DFT results

orthorhombic Li₃AsO₄ in Pmn2₁ by r2SCAN (remark: doubtful: it includes the strain energy of another functional's geometry) → ΔEf -2.13 eV atom⁻¹; vs expt.: formation enthalpy = -1702 kJ/mol (298 K, Barin's thermochemical tables)
CaBe2Ge2-type SrPt₂As₂ by WC → DOS within ~0.2 eV of EF 0.557 states/eV per atom
cubic MnSi in F4̄3m by SCAN (remark: doubtful: it includes the strain energy of another functional's geometry) → ΔEf 0.67 eV atom⁻¹; vs expt.: MnSi (P213): formation enthalpy = -60.7 kJ/mol (298 K)
orthorhombic Hg₂Zn₃SeTe₄ in Imm2 by r2SCAN+D4 → computed min. direct gap 0.636 eV
Pd4Ni2Ge3 in Amm2 by PBE → volume per atom 14.5 Å³ per atom
GeSi7 in R3, +2.4% biaxial strain in the (0001) plane by PBEsol → DOS within ~0.2 eV of EF 0.125 states/eV per atom, strain energy Es 11.84 meV atom⁻¹, average in-plane normal stress (+ tensile, − compressive) 4.108 GPa
tetragonal PbTiO₃, +2.4% biaxial strain in the (001) plane by PBEsol (remark: doubtful) → lattice parameter c 4.002 Å, density 7.987 g/cc, longest center-to-vertex distance in the Pb coordination polyhedron 2.831 Å, strain along the (001) plane normal -4.538 %; vs expt.: unstrained PbTiO3 (P4mm): density = 7.96 g/cm³; unstrained PbTiO3 (tetragonal perovskite (E2_1), P4mm): a = 3.9, c = 4.14 Å
tetragonal KIn₂CAs in P4mm, on the lattice of KIn2CP by r2SCAN (remark: doubtful) → DOS within ~0.2 eV of EF 0.100 states/eV per atom
trigonal HgCdSe₂ in P3m1 by PET-MAD-S 1.6 (machine-learned potential) → volume per atom 29.3 Å³ per atom
lautite (CuAsS), -1% biaxial strain in the (001) plane by PBE → volume per atom 19.9 Å³ per atom; vs expt.: unstrained CuAsS (Pnma): volume = 19.37 Å³/atom (diffraction)
HfSn3S7Se in P3m1, at 6 GPa by rev-vdW-DF2 → computed min. direct gap 0.999 eV
trigonal InGa₅N₆ in P3m1, +3% biaxial strain in the (0001) plane by GFN1-xTB (tight binding) → volume per atom 14.2 Å³ per atom
GaAl2As3 in P3m1 by GLLB-SC → computed electronic band gap 1.91 eV
orthorhombic SnGeO₄ in Cmmm, +1% biaxial strain in the (001) plane by rigid-ion Morse (force field) → volume per atom 10.8 Å³ per atom
hexagonal SiC in P6̄m2 by HSE06@PBE → computed electronic band gap 2.40 eV; vs expt.: SiC (2H, P63mc): band gap = 3.3 eV (indirect)
orthorhombic Mg₃PAs in Cmme, +2.4% uniaxial strain along [001] by PET-OMAD-S+D3(BJ) (machine-learned potential) → volume per atom 21.8 Å³ per atom
hexagonal CoPd in P6̄m2, +2.4% uniaxial strain along [11-20] by PBEsol → volume per atom 12.9 Å³ per atom
HfW3S4O4 in Cmmm, on the lattice of HfTi3S4O4 by PBE → DOS within ~0.4 eV of EF 0.488 states/eV per atom
trigonal BaZnO₂ in P3₁21, -0.75% biaxial strain in the (0001) plane by revPBE+D3 → computed min. direct gap 2.549 eV
monoclinic CuGaSSe in Cc, +2.4% biaxial strain in the (100) plane, other dimensions held by RPBE → strain energy Es 9.881 meV atom⁻¹, average in-plane normal stress (+ tensile, − compressive) 2.773 GPa
In2PAs in P-4m2, +2.25% uniaxial strain along [001] by r2SCAN → strain energy Es 2.528 meV atom⁻¹, uniaxial tensile stress (negative in compression) 1.335 GPa
trigonal V₂RhPd₂Sn in P3̄m1 by PBE → volume per atom 15.8 Å³ per atom
In4GaAsSb4 in Cm by MACE-MPA-0 (machine-learned potential) → polycrystalline shear modulus in the Voigt-Reuss-Hill approximation 19.14 GPa, isotropic Young's modulus in the Voigt–Reuss–Hill (VRH) scheme 50.04 GPa, ν (Hill average) 0.307, theoretical Vickers hardness (Hv, empirical model) 2.891 GPa, polycrystalline longitudinal elastic wave velocity vl 3.561 km s⁻¹, transverse acoustic velocity vT in polycrystalline form 1.879 km s⁻¹
hexagonal close-packed Al by PET-OMAD-S (machine-learned potential) → polycrystalline shear modulus in the Voigt-Reuss-Hill approximation 19.68 GPa, isotropic Young's modulus in the Voigt–Reuss–Hill (VRH) scheme 54.47 GPa, C11 120.0 GPa, C12 61.09 GPa, C13 52.99 GPa, C33 127.9 GPa; vs expt.: Al (Fm-3m): shear modulus = 27 GPa (99.5% pure), Young's modulus = 69 GPa (bulk)
SiGe in R-3m, +1% biaxial strain in the (0001) plane by PBE → computed min. direct gap 0.648 eV
trigonal Al₂SeS in P3m1 by MACE-MPA-0+D3(BJ) (machine-learned potential) → volume per atom 23.4 Å³ per atom
trigonal SnSi₅C₆ in P3m1, at 1.5 GPa by GFN1-xTB (tight binding) → computed min. direct gap 2.662 eV
Ga₂TeSe, 2D sheet by PBEsol+D3(BJ) (remark: doubtful) → EA 3.78 eV
CuPt-ordered InGaSb₂ by PBEsol → minimum optical phonon frequency ω_min at the Γ point (imaginary modes negative) 33.04 cm^-1
trigonal Si₂CGe in P3m1, +0.8% uniaxial strain along [11-20] by GFN1-xTB (tight binding) → volume per atom 16.6 Å³ per atom
monoclinic HfTi₃O₈ in Cm, -3.6% biaxial strain in the (001) plane by WC (remark: doubtful) → electron effective mass m* 2.22 m0
trigonal Bi₃Te₂Se in P3m1, -0.5% biaxial strain in the (0001) plane by PET-OMat-S+D3(BJ) (machine-learned potential) → volume per atom 32.3 Å³ per atom